First-principles data

F incorporated on the S sublattice (site 3 of 3) in triclinic Mo3WS3Te5 (P1) (sublattice concentration 1/6) was studied in rVV10 (remark: doubtful: it relaxed to a cell whose proportions differ from the given one's by over 8%), where its computed largest Eg near the Fermi energy equals 0.221 eV and its computed gap between the highest occupied and lowest unoccupied levels equals 0.000 eV.
Within GGA-PBEsol, the (11-20) surface of trigonal TlBaSiH (P3m1) (film thickness 4.5 Å) is found to have a slab thickness between the outermost nuclei of 3.318 Å and a closest atom–atom distance of 1.916 Å.
Within MACE-MPA-0 (machine-learned potential), MgZnGeO4 (C2/m) is found to have a bulk modulus B0 of 109 GPa.
Within MS2, a neutral Cd vacancy defect (site 6 of 6) in triclinic Cd6Se5Te (P1) (24-atom simulation cell, with respect to the elemental phases) (remark: doubtful: it includes the strain energy of another functional's geometry) is found to have a defect formation energy of 3.23 eV.
monoclinic ZnTl2ICl3 (P2_1) was studied in GGA-PBE, where its ΔH_mix relative to Tl2ZnI4 (P21) and Tl2ZnCl4 (P21) equals 10.44 meV/atom.
Within GGA-PBEsol, the (100) surface of orthorhombic BiGaNiIr (Pmn2_1) (film thickness 5.9 Å) is found to have a DOS within ~0.2 eV of EF of 0.675 states/eV per atom.
ZrNCl (R-3m) was studied in rev-vdW-DF2, where its computed band gap equals 1.75 eV. When it is measured, the band gap is 3.0 eV.
tetragonal PbZn (P4/mmm) was studied in GGA-PBEsol (remark: doubtful: the k-mesh, or the interpolation on it, may be too coarse), where its bulk modulus B0 equals 53 GPa.
Within WC, the (0001) surface of hexagonal Cd3Sc (P6_3/mmc) (film thickness 7.2 Å) (remark: doubtful: it includes the strain energy of another functional's geometry) is found to have a surface energy σ of 1.08 J m-2.
The (10-10) surface of trigonal Cu5Pt (P-3m1) (film thickness 9.0 Å) was studied in MEAM (force field), where its surface energy σ equals 1.40 J m-2.
A neutral Nb vacancy defect in trigonal NbTiB4 (P-3m1) (54-atom simulation cell, with respect to the elemental phases) was studied in r²SCAN, where its defect formation energy equals 2.26 eV.
Within MACE-MPA-0+D3(BJ) (machine-learned potential), the (11-20) surface of delafossite copper indium oxide (R-3m) (film thickness 6.7 Å) is found to have a surface energy σ of 1.10 J m-2.
The (010) surface of wolframite-type magnesium tungsten oxide (P2/c) (film thickness 11.5 Å) was studied in r²SCAN, where its computed band gap equals 4.01 eV. When MgWO4 (P2/c) is measured, the optical gap is 4.17 eV (at an unstated temperature, by ultraviolet–visible spectroscopy, on a sample made by solid-state reaction).
The (100) surface of tetragonal ZrFe2Si2 (I4/mmm) (film thickness 3.8 Å) was studied in GGA-PBE (remark: doubtful: it includes the strain energy of another functional's geometry), where its surface energy σ equals 2.42 J m-2.
Within SevenNet-0 (machine-learned potential), the (001) surface of cubic rubidium fluoride (RbF) (Fm-3m) (film thickness 5.5 Å) is found to have a surface energy σ of 0.14 J m-2.
Within PW91, a (111) surface slab of platinum (Pt) (approximately 14 Å thick) is found to have a computed band gap of 0.00 eV.
monoclinic MoWSe4 (C2/m) was studied in PET-OMat-S+D3(BJ) (machine-learned potential), where its cell volume per atom equals 19.9 Å3/atom.
Within HSEsol, the (100) surface of AgCuO (P4322) (4.4 Å film) is found to have an EA of 4.87 eV.
Within MACE-MPA-0 (machine-learned potential), monoclinic Al4Sc2LuLaO12 (C2/m) is found to have a VRH shear modulus G of 82.01 GPa, a Young's modulus E in the Hill approximation of 211.3 GPa, a maximum zone-centre phonon frequency ω_max of the modelled cell of 785.3 1/cm, a ΔH_mix relative to LaScAl2O6 (P-3m1) and LuScAl2O6 (P-3m1) of -6.157 meV/atom, a Poisson's ratio (Voigt–Reuss–Hill average) of 0.288 and a longitudinal sound velocity vl (polycrystalline) of 7.348 km/s.
The (110) surface of cubic aluminum nitride (AlN) (F-43m) (film thickness 10.8 Å) was studied in GGA-PBE, where its EA equals 3.03 eV. In experiments on AlN (P63mc), the electron affinity is 1.9 eV.
A free-standing 2D crystal of rhombohedral SrSbSe3 (R-3) (2L) was studied in PBE+D3(BJ), where its mean nearest-neighbour distance equals 2.637 Å, its thickness d from the bottommost to the topmost atom equals 10.97 Å and its average layer-to-layer distance equals 7.081 Å.
Within PBE+D3(BJ), cubic cadmium(II) oxide (CdO) (Fm-3m) (remark: doubtful) is found to have a VRH shear modulus G of 55.75 GPa, a Young's modulus E in the Hill approximation of 147.7 GPa, an elastic stiffness c11 of 224.3 GPa, an elastic stiffness c12 of 98.57 GPa, an elastic stiffness c44 of 51.45 GPa and a Poisson's ratio (Voigt–Reuss–Hill average) of 0.325.
Within SevenNet-0+D3(BJ) (machine-learned potential), I incorporated on the Te sublattice in trigonal Cd2BaCTe (P3m1) (sublattice concentration 1/6) is found to have a ΔE_sub of -0.53 eV.
The (010) surface of In2GaSb3 (Imm2) (13.8 Å film) was studied in HSE06, where its EA equals 3.96 eV.